Calculated properties

PW91 run on ZrHf5C6 (C2/m), on the lattice of ZrTa5C6 finished: theoretical band gap = 0.00 eV
AM05 run on CuAlTi2 (P4mm) finished: volume = 14.9 Å³ per atom
EAM (force field) run on Au (C2/m) (remark: doubtful) finished: volume = 17.0 Å³ per atom [measured: Au (Fm-3m): volume 16.88 Å³/atom (293 K, diffraction)]
rSCAN run on KRbMn2F6 (Fm-3m) finished: net magnetic moment = 0.00 μB per atom
LDA run on Zn2SSe (R3m) finished: formation energy = -0.78 eV per atom
GGA-PBEsol run on Ta2WHfSi4 (Pm) finished: density of states within about 0.2 eV of the Fermi level = 0.483 states/eV per atom
GGA-PBEsol run on Ga3AlO6 (Cm) finished: formation energy = -2.20 eV per atom
PBE0@PBE run on MgSnS2 (P-6m2) finished: theoretical smallest direct gap = 1.889 eV
GGA-PBEsol run on face-centered cubic Rh, at p = 12 GPa finished: lattice constant a = 3.733 Å, density = 13.14 g/cm³, mean distance to the nearest neighbour = 2.640 Å, shortest distance from Rh to its first shell of neighbours = 2.640 Å, longest distance from Rh to its first shell of neighbours = 2.640 Å, change in volume = -3.627 % [measured: Rh (cubic, Fm-3m) at ambient pressure: density 12.4 g/cm³; Rh (fcc, Fm-3m) at ambient pressure: a = 3.8 Å (298 K)]
r²SCAN run on hexagonal ZnS finished: shear modulus (Hill average) = 36.02 GPa, Young's modulus (Hill average) = 93.92 GPa, elastic constant C11 = 130.3 GPa, elastic constant C12 = 60.00 GPa, elastic constant C13 = 45.33 GPa [measured: shear modulus 33.3 GPa (single crystal), Young's modulus 87.3 GPa (single crystal), C11 124 GPa (wurtzite (2H), single crystal, 298 K), C12 59 GPa (single crystal, ultrasonic), C13 50.9 GPa]
PET-OMat-S (machine-learned potential) run on Ni4Co2FeMn (Pmm2), uniaxial [001] strain of +1%, laterally clamped finished: energy relative to the unstrained cell = 0.815 meV/atom, uniaxial stress, positive in tension = 2.334 GPa
GGA-PBEsol run on NiFe3B4 (Imm2), (010) biaxial strain, ε = +1.2% finished: net magnetic moment = 0.42 μB per atom
GGA-PBE run on TiHfPb2O6 (P4/mmm), initial space group P4/mmm finished: theoretical smallest direct gap = 1.708 eV
optB88-vdW run on ZnMgO2 (Imma) finished: theoretical band gap = 2.03 eV [measured: ZnMgO2 (alloy, P63mc): band gap 4.5 eV (film)]
GGA-PBEsol run on ZrHfN2Br2, free-standing 2D crystal finished: ionization potential = 6.19 eV
PBEsol+D3(BJ) run on AlGa2PAs2 (I-4m2) finished: formation energy = -0.32 eV per atom
GGA-PBE run on Ti2CoMgO6 (R3), uniaxial [1-100] strain of +3.6% finished: volume = 10.6 Å³ per atom
GGA-PBEsol run on ZrTiPTe2, free-standing 2D crystal, +4.8% in-plane uniaxial strain perpendicular to the shortest lattice vector, other dimensions fixed finished: work function = 5.13 eV
GGA-PBE run on Ni2Cu3 (C2/m) finished: volume = 11.5 Å³ per atom
GGA-PBEsol run on CdLaLiP2 (Pmmm), at p = 5 GPa finished: longest distance from Cd to its first shell of neighbours = 2.799 Å, change in volume = -5.958 %
GGA-PBE run on TiO2(B), uniaxial [010] strain of -2% (remark: doubtful) finished: mean electron effective mass = 1.95 electron masses [measured: unstrained TiO2 (anatase, I41/amd): electron mass 1 m_e (smallest effective mass, slightly oxygen-deficient)]
GGA-PBE run on Pb4CuSe4S4 (R3m), (0001) in-plane biaxial strain of +2.4%, no out-of-plane cell relaxation finished: mean distance to the nearest neighbour = 2.613 Å, shortest distance from Se to its first shell of neighbours = 2.506 Å, longest distance from Se to its first shell of neighbours = 2.857 Å
PBE0@PBE run on Ca4AsI5 (I4/mmm) finished: theoretical band gap = 3.58 eV
PET-OMAD-S (machine-learned potential) run on Sr2RbAsI2 (P-6m2) finished: lowest optical phonon at the zone centre (negative if imaginary) = 45.70 cm⁻¹